Calculated properties

Q: What does PET-OMAD-S (machine-learned potential) give for Sc2Ir (space group I4/mcm, #140)?
A: The atomic volume is 19 Å³ per atom.

Task: estimate the GGA-PBEsol result for MgZnPbSnTe4 (space group P2/m, #10).
Answer: atomic volume 28 Å³ per atom

Q: What does GGA-PBEsol give for CaCoSb2 (space group P4/nmm, #129)?
A: The atomic volume is 22 Å³ per atom.

Task: estimate the r²SCAN result for TiCuB (space group P-3m1).
Answer: atomic volume 12 Å³ per atom

Q: What does HSE give for NbCu2CoAl2 (space group Pmma, #51)?
A: The atomic volume is 13 Å³ per atom.

Task: estimate the GGA-PBEsol result for Sc2HfZr2Co2 (space group P1, #1) (+1% uniaxial strain parallel to [100]).
Answer: atomic volume 19 Å³ per atom

Q: What does HSE give for Ti2W5 (space group C2/m, #12)?
A: The atomic volume is 16 Å³ per atom.

Experiment gives C20H20F6O4PS12 (P-1) a volume of 12.20 Å³/atom (293 K, diffraction).
Q: What does HSE06+D3(BJ) give for C20H20F6O4PS12 (space group P-1, #2)?
A: The atomic volume is 12 Å³ per atom.

Q: What does MACE-MPA-0 (machine-learned potential) give for YSc3InN5 (space group Imm2, #44)?
A: The atomic volume is 12 Å³ per atom.

Q: What does r²SCAN give for Li5HCl4 (space group I4/mmm) (+2% uniaxial strain along [110])?
A: The atomic volume is 16 Å³ per atom.

Q: What does CHGNet 0.3.0 (machine-learned potential) give for Ga5As2Sb3 (space group R3m, #160) (biaxially strained by +0.75% in the (0001) plane)?
A: The atomic volume is 27 Å³ per atom.

Q: What does GGA-PBEsol give for Sr2TiPtO6 (space group P4/mcc)?
A: The atomic volume is 12 Å³ per atom.

Q: What does GGA-PBEsol give for Cr3Mo3Si2 (space group R-3, #148) (pressure: 7.5 GPa)?
A: The atomic volume is 12 Å³ per atom.

Q: What does GGA-PBEsol give for HfMo3N4 (space group C2/m, #12) (-2% uniaxial strain parallel to [001])?
A: The atomic volume is 10 Å³ per atom.

Task: estimate the BEEF-vdW result for La4Ag2PbGa (space group R-3m).
Answer: atomic volume 30 Å³ per atom

Task: estimate the GGA-PBEsol result for MgHg7O8 (space group Cm, #8).
Answer: atomic volume 16 Å³ per atom

Task: estimate the r²SCAN result for TiRu4In (space group F-43m, #216).
Answer: atomic volume 16 Å³ per atom

Measurements on unstrained CsPbI3 (Pnma) find a volume of 44.39 Å³/atom (293 K, diffraction).
Task: estimate the r²SCAN result for CsPbI3 (space group Cmcm) (+1.6% biaxial strain in the (001) plane).
Answer: atomic volume 48 Å³ per atom

Task: estimate the GGA-PBEsol result for Fe3Sn2 (space group R-3m, #166).
Answer: atomic volume 15 Å³ per atom

Task: estimate the GGA-PBEsol result for TaNbN2 (space group Imm2, #44) (biaxially strained by -2% in the (001) plane).
Answer: atomic volume 10 Å³ per atom

Q: What does r²SCAN give for Pb2TiO4 (space group I4/mmm, #139)?
A: The atomic volume is 14 Å³ per atom.

As measured, unstrained NaZn4As3 (R-3m) has a volume of 20.61 Å³/atom (200 K, diffraction).
Q: What does GGA-PBEsol give for NaZn4As3 (space group R-3m, #166) (-0.8% uniaxial strain parallel to [11-20])?
A: The atomic volume is 20 Å³ per atom.

Task: estimate the r²SCAN result for NbCo (space group R-3m).
Answer: atomic volume 15 Å³ per atom

Q: What does PET-OMAD-S (machine-learned potential) give for Sc2ZrPd (space group P4/mmm, #123) (biaxially strained by +0.5% in the (001) plane)?
A: The atomic volume is 20 Å³ per atom.